DFT results

With DFT-r2SCAN, we obtain for Tl-2212 (Tl$_2$Ba$_2$CaCu$_2$O$_8$) a total magnetic moment per atom of 0.00 μ_B/atom. Calculations on O9 Rb6 Te2 in No. 15 with DFT-r2SCAN yield a ratio of bulk modulus to shear modulus of 2.50, a P-wave velocity V$_P$ of 3.30 km/s, a transverse wave speed c$_T$ of 1.69 km/s, a mean acoustic wave velocity of 1.89 km/s, a Debye temp. of 205 K and a minimum phonon thermal conductivity of 0.49 W/m·K. Calculations on the mercury tin bromide Hg$_2$SnBr$_2$ in No. 166 with r²SCAN+rVV10 yield a mean atomic volume of 33.8 A^3/atom. With DFT-r2SCAN, we obtain for I1 Mn1 O6 Rb1 in No. 149 a conduction-band effective mass of 2.60 m_0. With DFT-r2SCAN, we obtain for HfFe6Sn6 in P6/mmm a number of electrons in occupied 5d states per Hf atom of 3.4, an E$_F$-referenced center of mass of the occupied Hf 5d partial DOS of -2.25 eV, a number of electrons in occupied 3d states per Fe atom of 6.8, an E$_F$-referenced center of mass of the occupied Fe 3d partial DOS of -2.82 eV, a number of electrons in occupied 5s states per Sn atom of 1.4 and an E$_F$-referenced center of mass of the occupied Sn 5s partial DOS of -8.02 eV. With r²SCAN shifted to the HSE06 gap + spin-orbit coupling, we obtain for Br3 Cl1 I4 Rb8 in No. 166 an absorption threshold for vertical transitions at α = 1 μm⁻¹ of 4.74 eV, a calculated optical absorption onset relative to E$_g$ of 0.18 eV, an absorption threshold for vertical transitions at α = 10 μm⁻¹ of 5.82 eV, an absorption coefficient at 589 nm from direct transitions of 0.00 per μm and an ideal solar conversion efficiency of a 0.5 micron thick PV cell without phonon-assisted absorption of 0.0 %. Calculations on the potassium bismuth indium oxide K$_4$BiIn$_3$O$_8$ in No. 166 with DFT-HSE06 yield a calculated fundamental gap including spin–orbit effects of 2.61 eV. Calculations on the manganese palladium antimonide MnPd$_6$Sb in No. 123 with DFT-r2SCAN yield a number of electrons in occupied 5p states per Sb atom of 3.0 and an E$_F$-referenced center of mass of the occupied Sb 5p partial DOS of -4.92 eV. Calculations on PdZn$_3$ intermetallic in No. 139 with DFT-r2SCAN yield an avg. Bader charge (Pd) of -0.66 e and an avg. Bader charge (Zn) of 0.22 e. With r²SCAN+rVV10, we obtain for C10H8Er2N4O14S in C2/c a hole effective mass along [001] of 2.4 m_0, an effective hole mass parallel to b of 4.6 m_0 and a hole effective mass along a* of 40 m_0. Calculations on Ag1 B2 O6 Sr2 in No. 12 with DFT-r2SCAN yield a C11 of 79.8 GPa, a C12 of 45.9 GPa, a C13 of 45.3 GPa, a C22 of 228 GPa, a C23 of 77.0 GPa and a C33 of 158 GPa. Calculations on Sr3CaS4 in P4/mmm with DFT-HSE06 yield a calculated direct gap E$_g$^dir of 3.41 eV and a calculated fundamental gap including spin–orbit effects of 3.37 eV. Calculations on the thallium zirconium tantalum oxide TlZr$_2$TaO$_8$ in No. 65 with DFT-r2SCAN yield an effective electron mass in the a direction of 0.32 m_0, an electron effective mass along [001] of 0.34 m_0 and an electron effective mass m$_e$* along the b direction of 1.8 m_0. With DFT-r2SCAN, we obtain for the titanium oxide Ti$_6$O in No. 162 a K$_0$ of 142 GPa. Measurements on HfSe3 (P21/m) find a band gap of 1.02 eV. Calculations on the hafnium selenide HfSe$_3$ in No. 63 with DFT-r2SCAN yield a r2SCAN E$_g$ w/o SOC of 0.38 eV. Calculations on V2NiAl in P4/mmm with DFT-r2SCAN yield a N(E$_F$) of 1.00 per eV per atom.